When YCo2B2 (I4/mmm) is measured, a = 3.56 Å (298 K). We ran PBEsol on YCo2B2 [I4/mmm] and found that its lattice parameter a is 3.511 angstrom, its unit-cell parameter c is 9.263 angstrom, its crystal density is 6.641 g/cm³ and its mean nearest-neighbour distance is 2.157 angstrom. Measurements on unstrained ScAuGe (P63mc) find a = 4.308 Å (Guinier powder X-ray diffraction). When ScAuGe [P63mc] (-3% isotropic strain within the (0001) plane) is calculated with PBEsol, the lattice parameter a is 4.181 angstrom, the unit-cell parameter c is 6.970 angstrom, the crystal density is 9.901 g/cm³, the mean nearest-neighbour distance is 2.605 angstrom, the shortest center-to-vertex distance in the Ge coordination polyhedron is 2.516 angstrom and the longest Ge bond length in the first coordination shell is 3.200 angstrom. In experiments on Cs2NaYCl6 (Fm-3m), a = 10.732 Å (elpasolite (cubic K2NaAlF6 type), powder X-ray diffraction). When Cs2NaYCl6 [Fm-3m] is calculated with r2SCAN, the lattice parameter a is 10.73 angstrom, the crystal density is 3.171 g/cm³ and the mean nearest-neighbour distance is 2.872 angstrom. In experiments on RuP2 (Pnnm), a = 5.117, b = 5.891, c = 2.871 Å (diffraction, on the paper's own axes) and the density is 6.26 g/cm³ (loellingite, 298 K). When marcasite-type RuP2 [Pnnm] is calculated with PBEsol, the lattice parameter a is 5.102 angstrom, the lattice parameter b is 5.869 angstrom, the unit-cell parameter c is 2.862 angstrom, the crystal density is 6.318 g/cm³ and the mean nearest-neighbour distance is 2.270 angstrom. When CsCdCl3 (P63/mmc) at ambient pressure is measured, the density is 3.96 g/cm³ (single crystal, measured density). When CsCdCl3 (Pm-3m) at ambient pressure is measured, a = 5.2 Å (diffraction). We ran r2SCAN on cubic CsCdCl3 [Pm-3m] (at 0.5 GPa) and found that its lattice parameter a is 5.236 angstrom, its crystal density is 4.068 g/cm³, its mean nearest-neighbour distance is 2.835 angstrom, its shortest center-to-vertex distance in the Cl coordination polyhedron is 2.618 angstrom, its longest Cl bond length in the first coordination shell is 2.618 angstrom and its relative volume variation is -1.325 %. In the lab, CrSi2 (P6422) shows a = 4.428, c = 6.369 Å (hexagonal C40) and a density of 4.93 g/cm³ (298 K, experimental, not X-ray). We ran PBEsol on CrSi2 [P6422] and found that its lattice parameter a is 4.367 angstrom, its unit-cell parameter c is 6.316 angstrom, its crystal density is 5.167 g/cm³ and its mean nearest-neighbour distance is 2.453 angstrom. Experimentally, unstrained MgGeN2 (Pna21) has a density of 4.41 g/cm³ (X-ray density, X-ray powder diffraction). When MgGeN2 [P3m1] (+3% isotropic strain within the (0001) plane) is calculated with PBEsol, the lattice parameter a is 3.305 angstrom, the unit-cell parameter c is 5.289 angstrom, the crystal density is 4.146 g/cm³, the mean nearest-neighbour distance is 1.898 angstrom, the shortest center-to-vertex distance in the Mg coordination polyhedron is 2.020 angstrom and the longest Mg bond length in the first coordination shell is 2.151 angstrom. When unstrained Al3Ni2 (P-3m1) is measured, a = 4.036, c = 4.9 Å. When unstrained Al3Ni2 (hexagonal, P-3m1) is measured, the density is 4.76 g/cm³. When delta-Al3Ni2 [P-3m1] (+1% uniaxial strain along [0001]) is calculated with PBEsol, the lattice parameter a is 3.996 angstrom, the unit-cell parameter c is 4.908 angstrom, the crystal density is 4.852 g/cm³, the mean nearest-neighbour distance is 2.426 angstrom, the shortest center-to-vertex distance in the Ni coordination polyhedron is 2.416 angstrom and the longest Ni bond length in the first coordination shell is 2.715 angstrom. When AlBN2 [R3m] is calculated with PBEsol, the lattice parameter a is 2.847 angstrom, the unit-cell parameter c is 14.02 angstrom, the crystal density is 3.330 g/cm³ and the mean nearest-neighbour distance is 1.642 angstrom. Experimentally, MoB2 (P6/mmm) has a = 3.05, c = 3.11 Å (C32) and a density of 7.99 g/cm³ (hexagonal, theoretical density from lattice). We ran r2SCAN on alpha-MoB2 and found that its lattice parameter a is 3.023 angstrom, its unit-cell parameter c is 3.309 angstrom, its crystal density is 7.456 g/cm³ and its mean nearest-neighbour distance is 1.965 angstrom. Measurements on Zr (P63/mmc) find a = 3.22 Å (hcp, 298 K) and a density of 6.53 g/cm³ (hcp, 298 K, uncertain). When hcp Zr is calculated with PBEsol, the lattice parameter a is 3.182 angstrom, the unit-cell parameter c is 5.125 angstrom, the crystal density is 6.744 g/cm³, the mean nearest-neighbour distance is 3.153 angstrom, the shortest center-to-vertex distance in the Zr coordination polyhedron is 3.153 angstrom and the longest Zr bond length in the first coordination shell is 3.182 angstrom. In the lab, RuO2 (P42/mnm) shows a = 4.51, c = 3.11 Å (tetragonal) and a density of 6.97 g/cm³ (rutile). When rutile RuO2 is calculated with PBEsol, the lattice parameter a is 4.466 angstrom, the unit-cell parameter c is 3.092 angstrom, the crystal density is 7.167 g/cm³, the mean nearest-neighbour distance is 1.933 angstrom, the shortest center-to-vertex distance in the O coordination polyhedron is 1.933 angstrom and the longest O bond length in the first coordination shell is 1.972 angstrom. In the lab, AlSb (F-43m) shows a = 6.136 Å (zincblende, 298 K) and a density of 4.218 g/cm³ (sphalerite). We ran PBEsol on zinc-blende AlSb and found that its lattice parameter a is 6.155 angstrom, its crystal density is 4.236 g/cm³, its mean nearest-neighbour distance is 2.665 angstrom, its shortest center-to-vertex distance in the Al coordination polyhedron is 2.665 angstrom and its longest Al bond length in the first coordination shell is 2.665 angstrom. Experimentally, Cr (Im-3m) has a = 2.884 Å (293 K) and a density of 7200 kg/m³ (at STP). When Cr [Im-3m] is calculated with PBEsol (remark: doubtful), the lattice parameter a is 2.814 angstrom, the crystal density is 7.748 g/cm³, the mean nearest-neighbour distance is 2.437 angstrom and the average distance from Cr to its 8 nearest neighbors is 2.437 angstrom. When B2NAs [P-4m2] is calculated with r2SCAN, the lattice parameter a is 2.991 angstrom, the unit-cell parameter c is 4.279 angstrom, the crystal density is 4.795 g/cm³, the mean nearest-neighbour distance is 1.783 angstrom, the shortest center-to-vertex distance in the N coordination polyhedron is 1.719 angstrom and the longest N bond length in the first coordination shell is 1.719 angstrom. Measurements on TiN (Fm-3m) at ambient pressure find a = 4.22 Å. Measurements on TiN (cubic, Fm-3m) at ambient pressure find a density of 5.44 g/cm³ (theoretical density). When osbornite (TiN) (under 10 GPa) is calculated with PBEsol, the lattice parameter a is 4.161 angstrom, the crystal density is 5.704 g/cm³, the mean nearest-neighbour distance is 2.081 angstrom, the shortest center-to-vertex distance in the N coordination polyhedron is 2.081 angstrom, the longest N bond length in the first coordination shell is 2.081 angstrom and the relative volume variation is -3.068 %. In the lab, GaAs (F-43m) shows a = 5.65 Å (zincblende, 298 K) and a density of 5.32 g/cm³ (cubic, 298 K). We ran PBEsol on ZB GaAs and found that its lattice parameter a is 5.690 angstrom, its crystal density is 5.216 g/cm³, its mean nearest-neighbour distance is 2.464 angstrom, its shortest center-to-vertex distance in the As coordination polyhedron is 2.464 angstrom and its longest As bond length in the first coordination shell is 2.464 angstrom. When InGaN2 [R3m] (+3% uniaxial strain along [0001]) is calculated with PBEsol, the lattice parameter a is 3.324 angstrom, the unit-cell parameter c is 17.02 angstrom, the crystal density is 6.499 g/cm³, the mean nearest-neighbour distance is 2.009 angstrom, the shortest center-to-vertex distance in the Ga coordination polyhedron is 1.948 angstrom and the longest Ga bond length in the first coordination shell is 2.024 angstrom. In the lab, ZrAg (P4/nmm) shows a = 3.471, c = 6.603 Å (B11). We ran PBEsol on γ-CuTi-type ZrAg and found that its lattice parameter a is 3.446 angstrom, its unit-cell parameter c is 6.527 angstrom, its crystal density is 8.530 g/cm³ and its mean nearest-neighbour distance is 2.878 angstrom. Measurements on unstrained LiCoO2 (hexagonal, ordered rocksalt, R-3m) find a = 2.815, c = 14.05 Å (298 K). Measurements on unstrained LiCoO2 (layered rhombohedral, R-3m) find a density of 5.05 g/cm³. When layered LiCoO2 (-1% isotropic strain within the (10-10) plane) is calculated with PBEsol, the lattice parameter a is 2.819 angstrom, the unit-cell parameter c is 13.68 angstrom, the crystal density is 5.218 g/cm³, the mean nearest-neighbour distance is 1.941 angstrom, the shortest center-to-vertex distance in the Co coordination polyhedron is 1.901 angstrom and the longest Co bond length in the first coordination shell is 1.910 angstrom. In experiments on Cu3SbS4 (famatinite, I-42m) at ambient pressure, a = 5.385, c = 10.754 Å (300 K) and the density is 4.58 g/cm³. We ran PBEsol on famatinite Cu3SbS4 [I-42m] (under 8 GPa) and found that its lattice parameter a is 5.198 angstrom, its unit-cell parameter c is 10.35 angstrom, its crystal density is 5.234 g/cm³, its mean nearest-neighbour distance is 2.225 angstrom, its shortest center-to-vertex distance in the S coordination polyhedron is 2.199 angstrom and its longest S bond length in the first coordination shell is 2.404 angstrom. We ran PBEsol on HfSiC2 [P3m1] (+1% strain applied along the [1-100] axis) and found that its lattice parameter a is 3.386 angstrom, its unit-cell parameter c is 5.300 angstrom, its crystal density is 7.318 g/cm³, its mean nearest-neighbour distance is 1.948 angstrom, its shortest center-to-vertex distance in the C coordination polyhedron is 1.853 angstrom and its longest C bond length in the first coordination shell is 2.228 angstrom. When LaP (Fm-3m) is measured, a = 6.01 Å (rock-salt) and the density is 5.22 g/cm³. When NaCl-type LaP is calculated with PBEsol, the lattice parameter a is 5.976 angstrom, the crystal density is 5.287 g/cm³, the mean nearest-neighbour distance is 2.988 angstrom and the average distance from P to its 6 nearest neighbors is 2.988 angstrom. Experiment gives unstrained LiBGeO4 (I-4) a = 4.508 Å (powder XRD). We ran PBEsol on LiBGeO4 [I-4] (+1.6% biaxial strain in the (001) plane) and found that its lattice parameter a is 4.585 angstrom, its unit-cell parameter c is 6.791 angstrom, its crystal density is 3.592 g/cm³, its mean nearest-neighbour distance is 1.597 angstrom, its shortest center-to-vertex distance in the B coordination polyhedron is 1.479 angstrom and its longest B bond length in the first coordination shell is 1.479 angstrom. When MoSeTe [R3m] is calculated with PBE+D3(BJ), the lattice parameter a is 3.395 angstrom, the unit-cell parameter c is 19.72 angstrom, the crystal density is 7.655 g/cm³ and the mean nearest-neighbour distance is 2.597 angstrom. Measurements on Be2C (Fm-3m) find a = 4.34 Å (CaF2 type) and a density of 2.4 g/cm³. We ran PBEsol on antifluorite Be2C and found that its lattice parameter a is 4.310 angstrom, its crystal density is 2.492 g/cm³, its mean nearest-neighbour distance is 1.866 angstrom, its shortest center-to-vertex distance in the C coordination polyhedron is 1.866 angstrom and its longest C bond length in the first coordination shell is 1.866 angstrom. When Li2ZnGe (F-43m) is measured, a = 6.14 Å. When Li2ZnGe (low-temperature β, Li2ZnSi type, P-3m1) is measured, the density is 3.77 g/cm³ (X-ray density, X-ray diffraction). We ran PBEsol on Li2ZnGe [F-43m] and found that its lattice parameter a is 6.074 angstrom, its crystal density is 4.502 g/cm³ and its mean nearest-neighbour distance is 2.630 angstrom. As measured, TaP (NbAs type, I41md) at ambient pressure has a = 3.319, c = 11.341 Å and a density of 10.9 g/cm³. We ran PBEsol on TaP [I41md] (under 8 GPa) and found that its lattice parameter a is 3.278 angstrom, its unit-cell parameter c is 11.13 angstrom, its crystal density is 11.77 g/cm³, its mean nearest-neighbour distance is 2.484 angstrom, its shortest center-to-vertex distance in the Ta coordination polyhedron is 2.484 angstrom and its longest Ta bond length in the first coordination shell is 2.493 angstrom. As measured, FeSe2 (oP6, Pnnm) has a = 4.8 Å (on the paper's own axes). As measured, unstrained FeSe2 (Pnnm) has a density of 7.134 g/cm³ (300 K). We ran PBEsol on marcasite-type FeSe2 [Pnnm] (-2% strain applied along the [001] axis) and found that its lattice parameter a is 4.764 angstrom, its lattice parameter b is 5.705 angstrom, its unit-cell parameter c is 3.478 angstrom, its crystal density is 7.510 g/cm³, its mean nearest-neighbour distance is 2.330 angstrom and its shortest center-to-vertex distance in the Se coordination polyhedron is 2.330 angstrom. In experiments on YS (Fm-3m), a = 5.466 Å (NaCl type) and the density is 4.95 g/cm³ (cubic, theoretical density). When NaCl-type YS is calculated with PBEsol, the lattice parameter a is 5.458 angstrom, the crystal density is 4.942 g/cm³ and the mean nearest-neighbour distance is 2.729 angstrom. In the lab, unstrained Ni2Ga3 (D5_13, P-3m1) shows a = 4.05, c = 4.89 Å. We ran PBEsol on Ni2Ga3 [P-3m1] (+2% isotropic strain within the (0001) plane) and found that its lattice parameter a is 4.084 angstrom, its unit-cell parameter c is 4.811 angstrom, its crystal density is 7.805 g/cm³, its mean nearest-neighbour distance is 2.413 angstrom, its shortest center-to-vertex distance in the Ga coordination polyhedron is 2.403 angstrom and its longest Ga bond length in the first coordination shell is 2.927 angstrom. As measured, KLiTe (P4/nmm) has a = 4.839, c = 7.717 Å (diffraction). We ran PBEsol on KLiTe [P4/nmm] and found that its lattice parameter a is 4.775 angstrom, its unit-cell parameter c is 7.646 angstrom, its crystal density is 3.308 g/cm³, its mean nearest-neighbour distance is 3.060 angstrom, its shortest center-to-vertex distance in the Li coordination polyhedron is 2.837 angstrom and its longest Li bond length in the first coordination shell is 2.837 angstrom.